Calculated properties

Ga$_{3}$Te$_{2}$Se (C2/m), point defect $\mathrm{Fe_{Ga}}$ (next to 1 Ga, 2 Se and 1 Te), sublattice concentration 1/18 / rSCAN (remark: doubtful: the moment doesn't fit the electron count, so bands are partly filled on this k-mesh) / net magnetic moment of the simulation cell (spin only): 3.247 μB / maximum local spin moment: 3.049 μB
WVS₄ (P-6m2), Ta on the W site, 1 out of 4 / vdW-DF-C09 / electronic density of states near the Fermi level (within about 0.4 eV): 0.426 states/eV per atom / spin polarization P close to the Fermi level: -15.25 % / net magnetic moment of the simulation cell (spin only): 2.897 μB / maximum local spin moment: 0.747 μB
Sn2MoWO10 (Pm) / PET-OMAD-S (machine-learned potential) / volume: 15.9 Å³ per atom
W$_{2}$Se$_{3}$S (Cm), nanosheet, number of layers: 2 / PBE+D3(BJ) / cleaving energy: 0.59 J m⁻²
CdMnTe$_{2}$ (P$\bar{3}$m1) / LDA / calculated electronic band gap: 0.00 eV; vs experiment: CdMnTe2 (alloy, F-43m): band gap 2.1 eV (293 K, optical absorption edge)
WMoS$_{4}$ (P$\bar{6}$m2), point defect $\mathrm{Cu_{i}}^{0}$, 24-site supercell / rev-vdW-DF2 / calculated max. energy gap near E$_{F}$: 0.614 eV / calculated energy gap between occupied and unoccupied states: 0.000 eV; vs experiment: undoped WMoS4 (alloy, P63/mmc): band gap 1.4 eV (photoluminescence at ambient conditions)
CsPbBr3 (I4/mcm), (100) surface, 12.2 Å film / PBE+D3 / calculated lowest direct bandgap: 2.257 eV
In2AlSb2As (Imm2), (010) surface, 13.3 Å film / r2SCAN / conduction band minimum below the vacuum level: 3.93 eV
WMoSe$_{4}$ (Pm), nanosheet, number of layers: 4 / r²SCAN+rVV10 (remark: doubtful) / conduction band minimum below the vacuum level: 4.15 eV
ZrWC$_{2}$ (P$\bar{6}$m2) / r2SCAN / ΔH$_{f}$: -0.49 eV/atom
ZrTiO4 (Pmn21) / rigid-ion Morse (force field) / volume: 19.3 Å³ per atom
Ta$_{2}$TiC$_{3}$ (P$\bar{3}$m1), (10$\bar{1}$0) slab, 8.2 Å thick / PBE / average nearest-neighbor distance ⟨d$_{NN}$⟩: 2.068 Å / geometric slab thickness excluding atomic radii: 6.888 Å / shortest interatomic contact: 2.013 Å